1. bcc potassium: MACE-MPA-0 (machine-learned potential) bulk modulus 4 GPa [experimental value: bulk modulus = 3.2 GPa (experimental value quoted from Kittel's table)]
2. Nb₅Ir (space group C2/m): r2SCAN meta-GGA density of states within about 0.2 eV of the Fermi level 0.550 states/eV per atom, shear modulus (Hill average) 76.01 GPa, Young's modulus (Hill average) 203.4 GPa, Poisson's ratio (Hill average) 0.338, longitudinal speed of sound in a polycrystal 5.435 km/s, transverse speed of sound in a polycrystal 2.687 km/s
3. TlNa4Cl5 (space group Immm): r2SCAN meta-GGA elastic Debye temperature 228.3 K
4. barium nitride (Ba₃N₂) (space group C2/m): r2SCAN meta-GGA density of states within about 0.4 eV of the Fermi level 0.493 states/eV per atom
5. AlPd₃ (space group Pm-3m): DFT (PBEsol) density of states within about 0.2 eV of the Fermi level 0.804 states/eV per atom, mean Fermi velocity 3.524 10⁵ m/s
6. Ag₂InAsSe₄ (space group I-4): DFT (PBEsol) volume 27.2 Å³ per atom
7. Sb3Ga3N5As (space group P3m1), -0.5% biaxial strain in the (0001) plane: r2SCAN+D3(BJ) lattice constant a 3.227 Å, lattice constant c 23.00 Å, density 5.759 g/cm³, mean distance to the nearest neighbour 2.039 Å, shortest distance from Sb to its first shell of neighbours 2.130 Å, longest distance from Sb to its first shell of neighbours 2.244 Å
8. CsK₂TlCl₄ (space group P2/m), +1% biaxial strain in the (010) plane: r2SCAN meta-GGA onset of strong absorption (10 per μm) 4.889 eV, reflectance at 589 nm 7.195 %, refractive index at 589 nm 1.733, extinction coefficient at 589 nm 0.000, refractive index at 193 nm 1.447, extinction coefficient at 193 nm 0.785
9. C₁₂H₈N₄O₂ (space group C2/m): r2SCAN+D3(BJ) volume 9.4 Å³ per atom [experimental value: volume = 9.90 Å³/atom (173 K, diffraction)]
10. Ba₂SrTi₃O₉ (space group Cm), +1.5% shear strain between [001] and [100]: r2SCAN meta-GGA (remark: doubtful) hole mass (harmonic mean over directions) 1.231 m_e
11. Sb2Se2Te (space group R3m): DFT-LDA volume 27.7 Å³ per atom [experimental value: volume = 28.79 Å³/atom (diffraction)]
12. TaRhAu (space group I4mm), -3.6% biaxial strain in the (001) plane, other dimensions held: r2SCAN meta-GGA mean distance to the nearest neighbour 2.661 Å, shortest distance from Ta to its first shell of neighbours 2.611 Å, longest distance from Ta to its first shell of neighbours 3.245 Å